DFT results

crystal, symmetry, system, measured, method, remark, result
trigonal TiO2 (10-11) surface, P3221, 3.9 Å film, "TiO2 (rutile, P42/mnm): mean surface energy = 2.2 J/m² (anhydrous surface)", PET-MAD-S 1.6 (machine-learned potential), -, surface energy 0.62 J/m²
rhombohedral LiCa3MgB3N6, R-3m, "C dopant on a N site, 1 in 12", -, r2SCAN, -, substitutional energy 4.13 eV
monoclinic SnGeSb4Te8, C2/m, "neutral Sb-on-Te antisite (site 1 of 4), 42-atom cell, from the pure elements", -, SevenNet-l3i5 (machine-learned potential), doubtful: it includes the strain energy of another functional's geometry, formation enthalpy 0.48 eV
monoclinic Sn2GeSe6, C2/m, "2D form, 1 layer", -, PBE+D3(BJ), -, ΔHf -0.20 eV per atom
trigonal Ni2In3 (0001) surface, P-3m1, 5.3 Å film, -, PBE, -, mean density of states in a window of roughly ±0.2 eV centred on EF 0.610 states/eV per atom
SbGaSe2Te, R3m, "sheet, 1 layer", -, optB88-vdW, doubtful: it includes the strain energy of another functional's geometry, ΔHf -0.20 eV per atom
orthorhombic TaMo (010) surface, Cmmm, 14.0 Å film, -, PBEsol, doubtful: it includes the strain energy of another functional's geometry, surface energy 2.80 J/m²
CoPtAl2, Pmc21, -, -, PBEsol, -, ΔHf -0.61 eV per atom
monoclinic SnGe4Se2Te3, Cm, "Bi dopant on a Se site (site 2 of 2), 1 in 6", -, PBE, doubtful: it includes the strain energy of another functional's geometry, substitutional energy 1.24 eV
orthorhombic ordered Zr0.25Hf0.75O2 (100) surface, Cmmm, 10.3 Å film, -, PBEsol, -, E_vac − E_CBM 4.40 eV
Ta2NbCN2, Amm2, -, -, MACE-MPA-0 (machine-learned potential), -, bulk modulus B 284 GPa
TiSn2S6, C2/m, -, -, PBE+D3(BJ), -, volume 21.3 Å³ per atom
ordered W0.5Mo0.5Te2, -, 2D form, -, HSEsol, -, calculated E_gap 1.50 eV
B2 FeCo, Pm-3m, -, "saturation moment per atom = 2.35 μB (CuZn type, 0 K, ordered state)", LDA, -, magnetic moment 2.30 μB/atom
cubic Ti2C (001) surface, -, 8.6 Å film, -, PBEsol, -, vacuum work function 3.85 eV
Hf2Ge3SiN8, R-3m, -, -, SevenNet-l3i5 (machine-learned potential), -, volume 11.2 Å³ per atom
Ga2AlInAs2Bi2, Pm, -, -, PET-MAD-S 1.6 (machine-learned potential), -, Hill shear modulus 27.72 GPa; Hill Young's modulus EH 70.15 GPa; highest Γ-point phonon frequency of the simulation cell 312.8 cm^-1; Hill-averaged Poisson ratio 0.265; vL (polycrystal) 3.757 km/s; polycrystalline transverse sound velocity 2.123 km/s
BiSbSe3, -, "Mn dopant on a Bi site in a sheet, 25% Mn", -, HSEsol, -, calculated widest band gap in the vicinity of the Fermi level 0.895 eV; calculated highest occupied to lowest unoccupied eigenvalue gap 0.000 eV; total spin magnetic moment of the cell 4 μB; largest local spin magnetic moment μ_spin 4.194 μB
hexagonal ordered Hf0.5Zr0.5N, P-6m2, "neutral Zr-on-Hf antisite, 36-atom cell", -, PBE, -, mean density of states in a window of roughly ±0.4 eV centred on EF 0.260 states/eV per atom
c-ZrO2, -, "neutral interstitial Li, 24-atom cell", -, PBE, -, largest displacement of a host atom 0.084 Å
Zr3TiO8, I-42m, -, -, GLLB-SC, -, calculated E_gap 5.75 eV
HfSSe, P3m1, "neutral Se vacancy (site 2 of 3), 36-atom cell, from the pure elements", -, LDA, doubtful: it includes the strain energy of another functional's geometry, formation enthalpy 3.92 eV
hexagonal ordered Al3Si0.5Ge0.5, P-6m2, -, -, PBE+D3(BJ), -, volume 15.9 Å³ per atom
tetragonal In2AlP2Sb, I-4m2, "Ge dopant on an In site, 1 in 10", -, PET-OMat-S (machine-learned potential), -, substitutional energy 0.63 eV
Na2MnCl4, Pbam, "(010) surface, 5.9 Å film", -, PBEsol, -, surface energy 0.26 J/m²
tetragonal ZnSnTe2, P4/mmm, -, -, vdW-DF, -, Hill shear modulus 21.04 GPa; Hill Young's modulus EH 53.14 GPa; Hill-averaged Poisson ratio 0.263; vL (polycrystal) 3.351 km/s; polycrystalline transverse sound velocity 1.900 km/s; Debye temperature from elastic wave velocities 199.6 K
cubic W (111) surface, Im-3m, 6.4 Å film, "work function = 4.3 eV (single crystal, (111) face, thermionic emission)", revPBE, -, vacuum work function 3.95 eV
Mn2CoNi, P4/mmm, -, -, LDA, doubtful: it includes the strain energy of another functional's geometry, ΔHf 0.21 eV per atom
orthorhombic ordered Hf0.6Zr0.4N (010) surface, Immm, 6.8 Å film, -, LDA, -, vacuum work function 2.36 eV
trigonal WMoS2Se2, P3m1, "Br dopant on a S site (next to 3 Mo), 1 in 8", "WMoS2Se2 (alloy, P63/mmc): optical gap = 1.74 eV (nanostructure, UV-Vis absorbance)", PBEsol, -, calculated widest band gap in the vicinity of the Fermi level 0.442 eV; calculated highest occupied to lowest unoccupied eigenvalue gap 0.000 eV
orthorhombic MnCoNi2B2 (110) surface, Fmm2, 5.4 Å film, -, PBEsol, -, vacuum work function 4.58 eV
orthorhombic ordered Sn0.1Si0.4Ge0.5, Imm2, -, -, PET-OMAD-S (machine-learned potential), -, ΔHf 0.04 eV per atom